DFT results

formula & symmetry & system & experiment & method & remark & result \\
\hline
Mo3 Se6 Ta1 Te2 & Cm & - & - & MS-PBEl & - & DOS near EF (about ±0.4 eV) 0.321 states/eV per atom \\
Au1 Cu1 Fe2 O4 & P-6m2 & under biaxial strain of -1.2% in the (0001) plane & - & DFT-r2SCAN & - & average volume per atom 11.6 Å^3/atom \\
C10H6Se2 & P-1 & - & - & r2SCAN+D3(BJ) & doubtful: the cell isn't fully relaxed & calculated direct band gap 2.457 eV \\
FeNb2TeS5 & Cm & - & - & optB88-vdW & - & DOS near EF (about ±0.2 eV) 0.412 states/eV per atom; maximum local spin moment 2.180 Bohr magnetons \\
Al1 Ba1 Br6 & Fm-3m & using the CaAlBr6 cell parameters & - & HSEsol & - & DOS near EF (about ±0.2 eV) 0.932 states/eV per atom \\
CO2 & P42/mnm & at 0.5 GPa & CO2 (Pa-3) at ambient pressure: volume = 14.82 Å³/atom (150 K, diffraction) & PBEsol+D3 & - & average volume per atom 13.4 Å^3/atom \\
Bi1 La2 Te2 Y1 & Imm2 & - & - & DFT-PBEsol & - & bulk modulus K 61 GPa \\
NiTaNb2W4 & C2/m & -3% biaxial strain in the (001) plane, other dimensions held & - & DFT-PBEsol & - & calculated band gap 0.00 eV \\
Ag1 Ba2 O6 Sb1 & I4/m & +1.2% [001] uniaxial strain & - & DFT-PBEsol & - & average volume per atom 14.5 Å^3/atom \\
Cs1 Hg1 In1 Se2 & Cmme & - & - & DFT-PBEsol & - & average volume per atom 34.5 Å^3/atom \\
Au3 In2 Pd3 & Pmmm & - & - & DFT-PBEsol & - & bulk modulus K 161 GPa \\
Co1 Mo4 Nb1 & F-43m & using the NbFe4Co cell parameters & - & GAM & - & DOS near EF (about ±0.2 eV) 1.071 states/eV per atom \\